Computed values

## SrMgF₄ (I4₁/a)
DFT (PBEsol) results
mean atomic volume: 14 Å3/atom
expt.: SrMgF4 (P21): volume 13.31 Å³/atom (298 K, diffraction)

## HfZrVN2 (R3m)
HSE06 hybrid DFT results
mean atomic volume: 12 Å3/atom

## K₂CdSiSe₄ (I4̄2m)
r2SCAN meta-GGA results
remark: doubtful
CBM effective mass: 0.49 m₀

## KNbS₃ (Amm2)
DFT (PBEsol) results
unit-cell parameter a: 4.646 Å
cell parameter along the b axis: 6.891 Å
c lattice constant: 7.141 Å
mass per unit volume: 3.315 g/cm³
⟨dNN⟩: 2.477 Å

## RuAl2 (Fddd), +0.75% uniaxial strain along [010]
MACE-MPA-0 (machine-learned potential) results
mean atomic volume: 14 Å3/atom

## VWS₂Te₂ (P3m1), using the NbWS₂Te₂ cell parameters
rVV10 results
remark: without LO-TO splitting
ω_max(Γ): 354 1/cm

## K3ZnF6 (P-1)
SOGGA results
remark: doubtful: a missing or small moment may come from starting with too little spin, or none
near-Fermi-level density of states (DOS, window half-width ≈ 0.2 eV): 1.011 states/eV per atom

## Sr₂ZnNAs (P2₁/m)
r2SCAN meta-GGA results
theoretical band-gap energy: 1.1 eV

## Ta₂Nb (I4/mmm)
HSE06 hybrid DFT results
near-Fermi-level density of states (DOS, window half-width ≈ 0.2 eV): 1.093 states/eV per atom
average Fermi velocity: 6.009 10⁵ m/s

## In2SnBi2 (C2/m)
HSE06 hybrid DFT results
remark: doubtful
near-Fermi-level density of states (DOS, window half-width ≈ 0.2 eV): 0.395 states/eV per atom

## CaNb2O6 (C2/m)
DFT (PBEsol) results
static εr: 16
expt.: CaNb2O6 (Pbcn): static permittivity 22.8 (298 K, component 11, at 5-500 kHz)

## CsRbK₂I₄ (P2/m)
WC results
remark: without LO-TO splitting
ω_max(Γ): 125 1/cm

## BaAuSi₃ (I4mm)
MACE-MPA-0 (machine-learned potential) results
heat of formation: -0.3 eV/atom

## Ti₂CoIn (F4̄3m)
DFT-LDA results
heat of formation: -0.1 eV/atom

## Sr₂La₂O₂Te₃ (C2/m)
MS0 results
harmonic mean of the directional hole effective masses: 0.426 m₀

## BaHgSbH (P4/nmm)
r2SCAN meta-GGA results
mean atomic volume: 25 Å3/atom